According to PET-OMat-S (machine-learned potential), LaGe5 (space group Immm) has a volume of 21.6 Å3/atom.

According to rev-vdW-DF2, alpha-WCl6 (at 4 GPa) has a frequency of the lowest Γ-point optical mode (negative values denote imaginary frequencies) of 107.3 cm^-1.

According to HSE06 hybrid DFT, PbRuTeO6 (space group P312) (at 10 GPa) has a calculated bandgap of 1.67 eV.

According to r2SCAN meta-GGA, VPbO2 (space group R-3m) (remark: without LO-TO splitting) has a highest Γ-point phonon frequency of 508 cm^-1.

At the r2SCAN meta-GGA level, ZrTiSb2O (space group C2/m) shows a volume of 21.6 Å3/atom.

According to evGW@r²SCAN, ordered Mg0.75Cd0.25S (space group Cmmm) has a calculated bandgap of 3.37 eV.

At the PET-OMat-S (machine-learned potential) level, Sc2InYN4 (space group Cm) shows an E_f of -1.33 eV atom⁻¹.

At the DFT (PBEsol) level, GaAl2N3 (space group P3m1) (at 3 GPa) (remark: without LO-TO splitting) shows a highest Γ-point phonon frequency of 786 cm^-1.

At the PBEsol+DMFT level, NiInSn (space group Ima2) (on the lattice of AgInSn) shows a calculated bandgap of 0.00 eV.

Measurements on unstrained MnGa2Se4 (I-4) find a highest zone-centre phonon of 255.3 cm⁻¹ (single crystal, 295 K, polarised Raman). According to PET-OMat-S (machine-learned potential), defect chalcopyrite MnGa2Se4 (-1.2% biaxial strain in the (001) plane) (remark: without LO-TO splitting) has a highest Γ-point phonon frequency of 233 cm^-1.

At the SCAN level, Cu3AgCl4 (space group I-42m) (remark: doubtful: it includes the strain energy of another functional's geometry) shows an E_f of -0.52 eV atom⁻¹.

According to r2SCAN meta-GGA, alpha-Pt2Si (+2.4% biaxial strain in the (100) plane) has a D(E) averaged from about 0.2 eV below to about 0.2 eV above EF of 0.235 states/eV per atom, a Fermi velocity averaged over the Fermi surface of 11.48 10⁵ m/s, an energy difference ΔE with respect to the unstrained lattice of 12.49 meV per atom and a mean biaxial stress (tension positive) of 4.849 GPa.

According to r2SCAN meta-GGA, Rb2AgF3 (space group Immm) has a calculated lowest direct bandgap of 2.675 eV.

At the DFT (PBEsol) level, TiAg5 (space group P4/mmm) (remark: without LO-TO splitting) shows a highest Γ-point phonon frequency of 221 cm^-1.

At the DFT (PBEsol) level, SrPdH6 (space group R-3m) shows a frequency of the lowest Γ-point optical mode (negative values denote imaginary frequencies) of 92.68 cm^-1.

At the GFN1-xTB (tight binding) level, spinel ZnGa2O4 (space group Fd-3m) (-1.5% uniaxial strain along [110]) shows a volume of 11.6 Å3/atom.

At the SevenNet-0 (machine-learned potential) level, MgSnPAs (space group Cc) shows an E_f of -0.33 eV atom⁻¹.

At the MVS level, Tl2GeCl5Br (space group I4mm) shows a directionally averaged hole effective mass (harmonic mean) of 0.868 mₑ.

At the HSE06 hybrid DFT level, Ba3SnS4 (space group Pmm2) shows a calculated lowest direct bandgap of 1.415 eV, an isotropic shear modulus μ (Hill approximation) of 19.02 GPa, a Hill Young's modulus EH of 49.35 GPa, a Hill-averaged Poisson ratio of 0.297, a polycrystalline longitudinal sound velocity of 3.883 km s⁻¹ and a polycrystalline shear wave velocity of 2.086 km s⁻¹.

According to r2SCAN meta-GGA, RbKAuAs (space group Ama2) has an effective mass of electrons of 0.37 mₑ.

According to HSE06 hybrid DFT, CrGe4 (space group Im-3m) has a frequency of the lowest Γ-point optical mode (negative values denote imaginary frequencies) of -62.64 cm^-1.

In the lab, Cs2Te (Pnma) shows a band gap of 3.3 eV. According to LDA+SOC, Cs2Te (space group Fm-3m) has a calculated lowest direct bandgap of 1.821 eV.

At the rSCAN level, CdY2Ag (space group P4/mmm) (+1.2% biaxial strain in the (001) plane) shows a D(E) averaged from about 0.2 eV below to about 0.2 eV above EF of 0.728 states/eV per atom and a Fermi velocity averaged over the Fermi surface of 3.922 10⁵ m/s.

According to r2SCAN meta-GGA, CdZnTe2 (space group Pmm2) (-1% biaxial strain in the (001) plane) has a calculated bandgap of 1.36 eV.